Simulation summary

When Ti4CoAlN2 [P-6m2] (-1.5% uniaxial strain along [0001]) is calculated with WC, the volume is 12.1 Å³ per atom.
When YFeCu [Imma] is calculated with CHGNet 0.3.0 (machine-learned potential), the volume is 16.4 Å³ per atom.
We ran DFT-PBEsol on HgBa<sub>2</sub>CoO<sub>4</sub> [P4/mmm] (+1.5% uniaxial strain along [100], other dimensions held) and found that its net magnetic moment is 0.23 μB per atom.
When ZnO [P42/mnm] (-1% uniaxial strain along [001]) is calculated with DFT-PBE (remark: without LO-TO splitting), the highest zone-center phonon frequency is 555 cm⁻¹. Experiment gives ZnO (P63mc) a highest zone-centre phonon of 552 cm⁻¹ (the silent B1 mode, at 10 K, by inelastic neutron scattering, on a single crystal).
We ran DFT-PBEsol on BaFe<sub>2</sub>SnO<sub>6</sub> [R3] (on the lattice of BaFe2TiO6) and found that its net magnetic moment is 0.00 μB per atom.
We ran SevenNet-l3i5 (machine-learned potential) on a 2D slab of ordered InCl<sub>0.5</sub>Br<sub>0.5</sub> (+2% biaxial strain in its plane) and found that its energy relative to the unstrained cell is 2.345 meV/atom and its mean in-plane stress, positive in tension is 0.344 N/m.
When Sr<sub>2</sub>InVO<sub>6</sub> [Fm-3m] (+2.25% shear strain between [110] and [001]) is calculated with PBE0, the theoretical smallest direct gap is 3.921 eV.
We ran PET-MAD-S 1.6+D3(BJ) (machine-learned potential) on Sc<sub>5</sub>GaN<sub>6</sub> [C2/m] and found that its shear modulus (Hill average) is 152.3 GPa and its Young's modulus (Hill average) is 367.5 GPa.
When Al<sub>3</sub>P<sub>2</sub>As [Cm] (on the lattice of Ga3P2As) is calculated with DFT-PBEsol, the theoretical smallest direct gap is 1.857 eV.
When tetragonal WSi<sub>2</sub> [I4/mmm] (-2.25% uniaxial strain along [100]) is calculated with WC, the volume is 13.3 Å³ per atom. When unstrained WSi2 (I4/mmm) is measured, the volume is 13.48 Å³/atom (diffraction).
When L10 NiFe [P4/mmm] is calculated with MEAM (force field), the lowest optical phonon at the zone centre (negative if imaginary) is 158.0 cm⁻¹.
When ordered Sn<sub>0.125</sub>Ge<sub>0.875</sub> [Amm2] (+2% uniaxial strain along [100]) is calculated with GFN1-xTB (tight binding), the density of states within about 0.2 eV of the Fermi level is 0.038 states/eV per atom, the energy relative to the unstrained cell is 2.396 meV/atom and the uniaxial stress, positive in tension is 1.409 GPa.
When ordered Sn<sub>0.5</sub>Ge<sub>0.5</sub> [P6<sub>3</sub>/mmc] is calculated with DFT-PBEsol (remark: doubtful: it relaxed to a cell whose proportions differ from the given one's by over 8%), the bulk modulus is 63 GPa.
We ran DFT-PBE on CrVO<sub>4</sub> [P-42<sub>1</sub>m] and found that its net magnetic moment is 0.50 μB per atom.
We ran DFT (LDA) on ordered Ge<sub>1.5</sub>Si<sub>1.5</sub>N<sub>4</sub> [R3] (+1.6% biaxial strain in the (0001) plane, other dimensions held) (remark: doubtful) and found that its energy relative to the unstrained cell is 8.771 meV/atom.
When hexagonal La<sub>2</sub>O<sub>3</sub> [P-3m1] (-3% biaxial strain in the (0001) plane) is calculated with PBE+D3(BJ), the hole mass (harmonic mean over directions) is 1.290 m_e.
When CoNi3Ge2O8 [Pmc21] is calculated with PBE+U, the formation energy is -1.65 eV per atom.
When laurite (RuS<sub>2</sub>) is calculated with DFT-PBEsol, the volume is 14.5 Å³ per atom. Experimentally, it has a volume of 14.72 Å³/atom (diffraction).
We ran DFT-r2SCAN on CoPdCu [P-3m1] and found that its net magnetic moment is 0.71 μB per atom.
We ran DFT-PBE on MgZnH3F [Amm2] and found that its mean electron effective mass is 0.41 electron masses.
When SnCd<sub>2</sub>ZnO<sub>4</sub> [P3m1] is calculated with PBE+D3(BJ), the density of states within about 0.2 eV of the Fermi level is 0.130 states/eV per atom.
We ran DFT-PBEsol on RbCuO [I4/mmm] (started as I-4m2) and found that its energy relative to the I4/mmm structure is 0.00 meV/atom.
When breithauptite (NiSb) [P6<sub>3</sub>/mmc] is calculated with PBEsol+SOC, the density of states within about 0.2 eV of the Fermi level is 0.508 states/eV per atom and the mean Fermi velocity is 5.945 10⁵ m/s.
We ran r2SCAN+D3(BJ) on HfMoS4 [P-6m2] (on the lattice of WMoS4) and found that its mean distance to the nearest neighbour is 2.429 Å and its mean distance from the Hf site to its 6 nearest neighbours is 2.460 Å.